Within hybrid DFT (HSE06), SrPbSO6 in P312 is found to have an E$_{f}$ of -1.29 eV per atom.
Al$_{2}$BP$_{3}$ in No. 119 (sheared by +4.5% between the [001] and [110] axes) was studied in r2SCANh, where its computed band gap equals 1.60 eV.
Within DFT (r2SCAN), MgAl$_{2}$SeS$_{3}$ in No. 8 is found to have an average high-frequency dielectric constant of 4.378 and a directionally averaged long-wavelength refractive index of 2.092.
Zr$_{2}$TiMnAl$_{3}$ in No. 183 was studied in PBEsol+DMFT, where its max. long-lived d moment (PM state) equals 2.342 Bohr magnetons and its largest instantaneous d-shell magnetic moment equals 2.937 Bohr magnetons.
Within DFT (r2SCAN), chalcostibite CuSbS$_{2}$ (-1.2% equibiaxial strain in (100)) is found to have a minimum optical phonon frequency ω$_{min}$ at the Γ point (imaginary modes negative) of 34.79 cm^-1, a lattice thermal conductivity (κ$_{xx}$ + κ$_{yy}$ + κ$_{zz}$)/3 at 300 K of 3.547 W m⁻¹ K⁻¹ and an isotopically pure lattice thermal conductivity κ$_{pure}$ at 300 K, averaged over x, y and z of 3.560 W m⁻¹ K⁻¹. When unstrained CuSbS2 (Pnma) is measured, the thermal conductivity is 1.5 W/(m K) (300 K).
Within HSE06+BSE, MgTe in No. 160 is found to have a refractive index at 589 nm including excitonic effects of 2.774.
MoTi2SiC4 in P3m1 was studied in PET-OMat-S (machine-learned potential), where its minimum optical phonon frequency ω$_{min}$ at the Γ point (imaginary modes negative) equals 95.71 cm^-1.
TlGaSSe in No. 186 (+1.2% equibiaxial strain in (0001)) was studied in r2SCAN+D3(BJ), where its volume per atom equals 26.1 A^3/atom.
Rb$_{3}$KI$_{8}$ in No. 8 was studied in DFT (r2SCAN), where its computed band gap equals 1.68 eV.
Within DFT (PBEsol), AgMnInTe$_{3}$ in No. 1 (+3% equibiaxial strain in (100)) is found to have a magnetization M of 0.00 μB per atom.
Within MS-PBEl, chalcopyrite MgSiP$_{2}$ ([100] axis strained uniaxially by +3%) is found to have a volume per atom of 21.3 A^3/atom. When unstrained MgSiP2 (I-42d) is measured, the volume is 20.65 Å³/atom (diffraction).
Within DFT-LDA, AlInSi2O7 in C2 is found to have a compression modulus of 186 GPa.
AlCo$_{3}$Pt$_{2}$ in No. 10 was studied in PET-OMat-S (machine-learned potential), where its minimum optical phonon frequency ω$_{min}$ at the Γ point (imaginary modes negative) equals 70.94 cm^-1.
Sr$_{4}$La$_{2}$AlInO$_{2}$ in No. 139 (in the Ca$_{4}$La$_{2}$AlInO$_{2}$ lattice) was studied in DFT (PBEsol) (remark: without LO-TO splitting), where its top zone-centre optical mode equals 425 cm^-1.
Within SevenNet-0 (machine-learned potential), ZrTiNi$_{6}$ in No. 65 is found to have an E$_{f}$ of -0.43 eV per atom.
Within hybrid DFT (HSE06), Sr$_{2}$Ca$_{3}$Bi$_{2}$O$_{2}$ in No. 115 is found to have a computed band gap of 1.31 eV.
Ba$_{3}$Zn$_{3}$AsP$_{2}$H$_{3}$ in No. 146 was studied in DFT (PBEsol), where its volume per atom equals 19.0 A^3/atom.
CdAt$_{2}$ in No. 166 (at 0.5 GPa) was studied in r2SCAN+D3(BJ) (remark: without LO-TO splitting), where its top zone-centre optical mode equals 124 cm^-1.
Within DFT (r2SCAN), Hf$_{2}$Sn$_{2}$O in No. 123 is found to have a volume per atom of 19.5 A^3/atom.
Within DFT (r2SCAN), CaCuIn2 in Cmcm (at 1 GPa) is found to have a unit cell dimension a of 4.399 Å, a b lattice parameter of 10.71 Å, a lattice parameter c of 7.391 Å, a D$_{calc}$ of 6.359 g/cm^3, an average nearest-neighbor distance of 2.771 Å and a minimum distance from In to its nearest neighbors of 2.687 Å. As measured, CaCuIn2 (Cmcm) has a = 4.442, b = 10.68, c = 7.449 Å (diffraction, on the paper's own axes).
Within HISS, Hg$_{2}$Cu$_{3}$ in No. 12 is found to have a computed band gap of 0.00 eV.
Within r2SCAN+D3(BJ)-ATM, double perovskite Ca$_{3}$WO$_{6}$ (+1.2% equibiaxial strain in (100)) is found to have an E$_{strain}$ of 2.829 meV/atom and a mean in-plane stress σ$_{∥}$ (positive = tensile) of 2.941 GPa.
Within hybrid DFT (HSE06), ZrTa$_{3}$C$_{4}$ in No. 139 is found to have an E$_{f}$ of -0.82 eV per atom.
Within DFT (PBEsol), InB6P7 in Imm2 (remark: without LO-TO splitting) is found to have a top zone-centre optical mode of 785 cm^-1.
ZrSnS2Te2 in P3m1 was studied in HSE06+D3(BJ), where its E$_{f}$ equals -0.86 eV per atom.
LaNi$_{4}$Zn in No. 65 (in the LaPd$_{4}$Zn lattice) was studied in SCAN+rVV10, where its near-Fermi-level density of states (DOS, window half-width ≈ 0.2 eV) equals 0.777 states/eV per atom.
Within PET-OMAD-S+D3(BJ) (machine-learned potential), SrCuLaSe$_{3}$ in No. 11 is found to have a compression modulus of 50 GPa.
Within DFT (PBEsol), BaLaAg$_{2}$Sn$_{2}$ in No. 164 (remark: without LO-TO splitting) is found to have a top zone-centre optical mode of 154 cm^-1.
Within PET-OMat-S (machine-learned potential), CoAlGe in No. 129 (remark: without LO-TO splitting) is found to have a top zone-centre optical mode of 345 cm^-1.
Fr$_{2}$CdH$_{4}$ in No. 139 (sheared by +1.8% between the [001] and [110] axes) was studied in hybrid DFT (HSE06) (remark: without LO-TO splitting), where its top zone-centre optical mode equals 1074 cm^-1.
Within AM05, BeMgCd$_{2}$Te$_{3}$Se in No. 8 is found to have a volume per atom of 29.3 A^3/atom.
Bi$_{4}$Se$_{3}$O$_{4}$ in No. 38 was studied in hybrid DFT (HSE06), where its minimum optical phonon frequency ω$_{min}$ at the Γ point (imaginary modes negative) equals -35.18 cm^-1.